DFT results

CrAlF6 [P-31c], neutral F vacancy, 48-atom cell by r2SCAN+rVV10 -> theoretical largest eigenvalue gap in the neighborhood of the Fermi level 1.422 eV, theoretical energy gap between occupied and unoccupied states 0.847 eV
Be₂Ge₂PAs₃ [C2, monoclinic], In(Ge) defect, 8.33% In by PBEsol -> theoretical largest eigenvalue gap in the neighborhood of the Fermi level 0.532 eV, theoretical energy gap between occupied and unoccupied states 0.000 eV
trirutile-type magnesium ditantalate, Ni(Mg) defect, 1 in 4 by r2SCAN -> theoretical largest eigenvalue gap in the neighborhood of the Fermi level 2.660 eV, theoretical energy gap between occupied and unoccupied states 2.660 eV [expt.: MgTa2O6 (P42/mnm): optical gap = 4.28 eV (at an unstated temperature, from the absorption edge in transmission, on a single crystal)]
Ge₇Si₅ [Pm, monoclinic] by HSE06 -> theoretical largest eigenvalue gap in the neighborhood of the Fermi level 0.993 eV, theoretical energy gap between occupied and unoccupied states 0.993 eV
CsCuSe [Cmcm, orthorhombic], neutral Csᵢ defect, 36-atom cell by r2SCAN -> theoretical largest eigenvalue gap in the neighborhood of the Fermi level 1.672 eV, theoretical energy gap between occupied and unoccupied states 0.000 eV
beta-MoSi2 [P6222], Sn substituting for Si, 2.78% Sn by HSE06 -> theoretical largest eigenvalue gap in the neighborhood of the Fermi level 0.523 eV, theoretical energy gap between occupied and unoccupied states 0.523 eV
Ga₇AlP₂As₆ [R3m, rhombohedral] by HSE06 -> theoretical largest eigenvalue gap in the neighborhood of the Fermi level 1.702 eV, theoretical energy gap between occupied and unoccupied states 1.702 eV
MgCdZn₂Se₄ [I4̄2m, tetragonal] by HSE06 -> theoretical largest eigenvalue gap in the neighborhood of the Fermi level 2.405 eV, theoretical energy gap between occupied and unoccupied states 2.405 eV
HfTiSnS6 [P3m1] by r2SCAN -> theoretical largest eigenvalue gap in the neighborhood of the Fermi level 0.705 eV, theoretical energy gap between occupied and unoccupied states 0.705 eV
tetragonal strontium titanium trioxide [I4/mcm, tetragonal], Zr(Sr) defect, 1 in 8 by HSE06 -> theoretical largest eigenvalue gap in the neighborhood of the Fermi level 3.907 eV, theoretical energy gap between occupied and unoccupied states 0.000 eV [expt.: undoped SrTiO3 (perovskite, I4/mcm): band gap = 3.22 eV (single crystal, 8 K, photoluminescence)]
Na2MoO4 [Fddd], Nb substituting for Mo, 1 in 4 by r2SCAN+rVV10 -> theoretical largest eigenvalue gap in the neighborhood of the Fermi level 4.160 eV, theoretical energy gap between occupied and unoccupied states 0.000 eV [expt.: undoped Na2MoO4 (Fd-3m): optical gap = 4.57 eV (absorption edge from [F(R)hv]^2 plot, UV-Vis diffuse reflectance)]
Rb₂KAu₃Bi₂ [R3̄m, rhombohedral], Te(Bi) defect, 1 in 8 by LDA -> theoretical largest eigenvalue gap in the neighborhood of the Fermi level 0.629 eV, theoretical energy gap between occupied and unoccupied states 0.000 eV
K₂Na₂SSe [P4mm, tetragonal], Te(S) defect, 1 in 4 by HSE06 -> theoretical largest eigenvalue gap in the neighborhood of the Fermi level 3.042 eV, theoretical energy gap between occupied and unoccupied states 3.042 eV
In₅Al₂As₆Sb [Cm, monoclinic], neutral Hᵢ defect, 28-atom cell by r2SCAN+rVV10 -> theoretical largest eigenvalue gap in the neighborhood of the Fermi level 0.406 eV, theoretical energy gap between occupied and unoccupied states 0.000 eV
LiAgGa₂Se₄ [I4̄, tetragonal], neutral V(Ga) defect (site 2 of 2), 32-atom cell by HSE06 -> theoretical largest eigenvalue gap in the neighborhood of the Fermi level 2.120 eV, theoretical energy gap between occupied and unoccupied states 0.000 eV [expt.: undoped Li0.5Ag0.5GaSe2 (alloy, I-42d): band gap = 2.2 eV]
β-diindium trisulfide, Ge(In) defect (site 1 of 3), 1 in 16 by HSE06 -> theoretical largest eigenvalue gap in the neighborhood of the Fermi level 1.125 eV, theoretical energy gap between occupied and unoccupied states 0.000 eV [expt.: undoped In2S3 (I41/amd): band gap = 2.1 eV]
Sr2ZnO2I2 [C2/m], Sb substituting for Zn, 1 in 6 by EV93 (remark: doubtful) -> theoretical largest eigenvalue gap in the neighborhood of the Fermi level 0.910 eV
Ba₃Sr₄O₇ [Immm, orthorhombic] by HSE12s -> theoretical largest eigenvalue gap in the neighborhood of the Fermi level 4.033 eV, theoretical energy gap between occupied and unoccupied states 4.033 eV
Cd₂Zn₄S₅Se [Cm, monoclinic], neutral Zn(Cd) defect (next to 4 S), 36-atom cell by MN15 -> theoretical largest eigenvalue gap in the neighborhood of the Fermi level 3.630 eV, theoretical energy gap between occupied and unoccupied states 3.630 eV
SrP₄ [P2₁/c, monoclinic], neutral V(P) defect (4-fold site), 30-atom cell by HSE06 (remark: doubtful) -> theoretical largest eigenvalue gap in the neighborhood of the Fermi level 0.474 eV
Na₂YScSe₄ [P2/m, monoclinic] by HSE06+SOC -> theoretical largest eigenvalue gap in the neighborhood of the Fermi level 2.322 eV, theoretical energy gap between occupied and unoccupied states 2.322 eV
ilmenite cadmium metastannate, Er(Cd) defect, 1 in 8 by HSE06 (remark: doubtful) -> theoretical largest eigenvalue gap in the neighborhood of the Fermi level 2.714 eV, net spin magnetization integrated over the cell 3 μ_B, maximum local spin moment 2.964 μ_B [expt.: undoped CdSnO3 (ilmenite, R-3): band gap = 3.07 eV]
strontium zirconium trioxide (SrZrO₃) [C2/m, monoclinic] by DSH -> theoretical largest eigenvalue gap in the neighborhood of the Fermi level 6.790 eV, theoretical energy gap between occupied and unoccupied states 6.790 eV
hexagonal GST147 [P3̄m1, trigonal], Tl(Ge) defect, 1 in 4 by HSE06 -> theoretical largest eigenvalue gap in the neighborhood of the Fermi level 0.405 eV, theoretical energy gap between occupied and unoccupied states 0.000 eV [expt.: GeSb4Te7 (amorphous): optical gap = 0.5 eV (film, optical transmission)]
RuFeP₄ [P2/m, monoclinic], neutral V(Fe) defect, 24-atom cell by M06-HF (remark: doubtful) -> theoretical largest eigenvalue gap in the neighborhood of the Fermi level 3.319 eV, theoretical energy gap between occupied and unoccupied states 3.319 eV
LiBiO3 [R3c] by PBE0 -> theoretical largest eigenvalue gap in the neighborhood of the Fermi level 2.512 eV, theoretical energy gap between occupied and unoccupied states 2.512 eV [expt.: LiBiO3 (Pccn): band gap = 1.63 eV]
Zn₂Sn₂PAs₃ [C2, monoclinic], S(P) defect, 1 in 4 by SCAN+rVV10 -> theoretical largest eigenvalue gap in the neighborhood of the Fermi level 0.224 eV, theoretical energy gap between occupied and unoccupied states 0.000 eV
MgAl₄O₇ [C2/c, monoclinic], neutral V(O) defect (site 3 of 4), 48-atom cell by HSE06 -> theoretical largest eigenvalue gap in the neighborhood of the Fermi level 4.141 eV, theoretical energy gap between occupied and unoccupied states 4.141 eV
NaHgPO₄ [Cmcm, orthorhombic] by optB88-vdW (remark: doubtful) -> theoretical largest eigenvalue gap in the neighborhood of the Fermi level 1.797 eV
Cs2As3 [Fmmm], neutral Cs interstitial, 30-atom cell by HSE06 -> theoretical largest eigenvalue gap in the neighborhood of the Fermi level 0.769 eV, theoretical energy gap between occupied and unoccupied states 0.000 eV
IrPTe [P2₁/c, monoclinic], Sb(P) defect, 1 in 8 by HSE06 -> theoretical largest eigenvalue gap in the neighborhood of the Fermi level 1.117 eV, theoretical energy gap between occupied and unoccupied states 1.117 eV
MgCdHg₂Se₄ [I4̄2m, tetragonal] by TM -> theoretical largest eigenvalue gap in the neighborhood of the Fermi level 0.457 eV, theoretical energy gap between occupied and unoccupied states 0.457 eV